crystal	symmetry	case	theory	remark	result	experimental value
tetragonal calcium tungsten oxide	No. 88	ε<sub>biax</sub> = -3% in the (001) plane	MACE-MPA-0 (machine-learned potential)	-	volume per atom 13.2 Å³ per atom	unstrained CaWO4 (I41/a): volume 13.02 Å³/atom (298 K, diffraction)
In<sub>4</sub>SSe<sub>3</sub>	-	2D sheet	GGA-PBE	-	effective mass of electrons 0.20 mₑ	-
monoclinic As<sub>2</sub>Mg<sub>3</sub>O<sub>8</sub>	No. 14	-	SevenNet-0 (machine-learned potential)	-	E<sub>f</sub> -2.06 eV/atom	As2Mg3O8 (phase not stated): formation enthalpy -3091.3 kJ/mol (298 K)
monoclinic Co<sub>3</sub>Ni<sub>2</sub>Si<sub>10</sub>	No. 12	-1.5% uniaxial deformation along [010]	MACE-MPA-0 (machine-learned potential)	-	E(ε) − E(0) 1.780 meV per atom; uniaxial stress (+ tensile, − compressive) -2.829 GPa	-
cubic zinc(II) oxide	No. 216	-3% uniaxial deformation along [111]	PBE+D3(BJ)	-	theoretical bandgap 0.73 eV	unstrained ZnO (zinc blende, F-43m): band gap 3.27 eV
tetragonal Ba<sub>3</sub>In<sub>2</sub>O<sub>6</sub>	No. 139	ε<sub>biax</sub> = -0.8% in the (100) plane	GGA-PBEsol	-	theoretical bandgap 0.93 eV	unstrained Ba3In2O6 (tetragonal, I4/mmm): band gap 2.8 eV (powder)
Pb₅SSeTe₃	I4mm	uniaxial strain ∥ [001]: -1.6%	GGA-PBE	-	volume per atom 32.4 Å³ per atom	-
orthorhombic zinc metasilicate	No. 44	Imm2 before geometry optimization	r²SCAN	-	ε<sub>s</sub> 12.3	-
tetragonal Co<sub>6</sub>CuFe<sub>5</sub>Pt<sub>2</sub>	No. 99	-	GGA-PBEsol	doubtful	lattice parameter c 20.66 Å	-
tetragonal O<sub>4</sub>PbSi	No. 82	-	GGA-PBEsol	-	lowest ω<sub>opt</sub>(Γ) (< 0 if imaginary) 114.8 cm^-1	-
tetragonal BaGaLaO<sub>4</sub>	No. 107	-	MACE-MPA-0+D3(BJ) (machine-learned potential)	-	bulk modulus K 132 GPa	-
hexagonal Al<sub>2</sub>CdO<sub>6</sub>Si	No. 187	-	RPBE	-	DOS near E<sub>F</sub> (about ±0.2 eV) 0.057 states/eV per atom	-
orthorhombic C<sub>7</sub>Si<sub>5</sub>	No. 38	at a pressure of 0.5 GPa	r2SCAN+rVV10	-	volume per atom 13.1 Å³ per atom	-
tungsten disulphide	-	2D sheet, +3.2% in-plane uniaxial strain perpendicular to the shortest lattice vector, other dimensions fixed	PET-OMat-S (machine-learned potential)	-	E(ε) − E(0) 11.93 meV per atom; σ<sub>2D</sub> (uniaxial, tensile positive) 4.030 N/m	-
rhombohedral Cu<sub>3</sub>Pd<sub>3</sub>Sn<sub>2</sub>	No. 166	-	DFT-LDA	-	DOS near E<sub>F</sub> (about ±0.2 eV) 0.341 states/eV per atom	-
cubic Li3Bi	Fm-3m	-	r²SCAN	-	theoretical density 5.116 g/cm³; mean NN distance 2.893 Å; lattice constant a 6.682 Å; average distance from the Li site to its 8 nearest neighbors 2.893 Å	density 5.06 g/cm³ (Fm-3m), a = 6.708 Å (powder, X-ray diffraction)
SrAl2Ga2	P-3m1	-	PET-MAD-S 1.6 (machine-learned potential)	-	volume per atom 24.0 Å³ per atom	-
bütschliite C<sub>2</sub>CaK<sub>2</sub>O<sub>6</sub>	-	+1.5% uniaxial deformation along [1-100]	GGA-PBEsol	-	ε<sub>s</sub> 7.4	-
monoclinic AlAs<sub>4</sub>In<sub>5</sub>PSb	No. 6	-	PET-OMat-S (machine-learned potential)	-	lowest ω<sub>opt</sub>(Γ) (< 0 if imaginary) 33.00 cm^-1	-
trigonal Al<sub>2</sub>BN<sub>6</sub>Y<sub>3</sub>	No. 156	same cell size and shape as In<sub>3</sub>Al<sub>2</sub>BN<sub>6</sub>	GGA-PBE	-	effective mass of electrons 0.29 mₑ	-
C-type gadolinium(III) oxide	-	-	PBE0	-	net magnetization 2.80 Bohr magnetons per atom	-
trigonal Ge<sub>7</sub>Si	No. 156	ε<sub>biax</sub> = +3% in the (0001) plane	GGA-PBEsol	-	E(ε) − E(0) 19.67 meV per atom; ⟨σ<sub>∥</sub>⟩ (tension positive) 4.473 GPa	-
LiAlO2	I41/amd	-	GGA-PBEsol	-	E<sub>f</sub> -2.80 eV/atom	LiAlO2 (phase not stated): formation enthalpy -284.5 kcal/mol
tetragonal CoFe<sub>2</sub>Pd<sub>5</sub>	No. 123	ε<sub>biax</sub> = -1.5% in the (100) plane	PET-OMat-S (machine-learned potential)	-	E(ε) − E(0) 6.002 meV per atom; ⟨σ<sub>∥</sub>⟩ (tension positive) -4.523 GPa	-
rhombohedral Al<sub>4</sub>AsP<sub>2</sub>Sb	No. 160	-	GFN1-xTB (tight binding)	-	volume per atom 22.2 Å³ per atom	-
rhombohedral Al<sub>2</sub>B<sub>2</sub>S<sub>7</sub>Sr	No. 155	-	GGA-PBEsol	-	E<sub>f</sub> -0.89 eV/atom	-
hexagonal titanium mononitride	No. 194	-	BLYP	-	DOS near E<sub>F</sub> (about ±0.2 eV) 0.545 states/eV per atom	-
PbLaNi2S6	Fm-3m	-	PET-OMat-S (machine-learned potential)	-	VRH shear modulus G 11.80 GPa; E<sub>Hill</sub> 33.85 GPa; elastic stiffness coefficient c<sub>11</sub> 122.4 GPa; elastic stiffness coefficient c<sub>12</sub> 67.53 GPa; elastic stiffness coefficient c<sub>44</sub> 6.16 GPa; ν<sub>VRH</sub> 0.434	-
rhombohedral AlGaO<sub>4</sub>Zn	No. 160	+3% uniaxial deformation along [11-20]	GGA-PBE	-	strain averaged over the two transverse directions -1.119 %	-
monoclinic AlAs<sub>2</sub>Ga<sub>2</sub>P	No. 8	ε<sub>biax</sub> = +1% in the (001) plane	GGA-PBE	-	directional harmonic mean hole mass ⟨1/m<sub>h</sub>*⟩⁻¹ 0.176 mₑ	-
tetragonal MgReS<sub>6</sub>Sr<sub>2</sub>	No. 87	-	r²SCAN	-	volume per atom 21.7 Å³ per atom	-
tetragonal CuPtSc<sub>2</sub>V<sub>2</sub>	No. 123	-	PET-OMat-S (machine-learned potential)	-	elastic stiffness coefficient c<sub>44</sub> 62.09 GPa; ν<sub>VRH</sub> 0.347; longitudinal sound velocity v<sub>l</sub> (polycrystalline) 4.334 km/s; polycrystalline transverse sound velocity 2.098 km/s; elastic-constant Debye temperature T<sub>D</sub> 274.5 K	-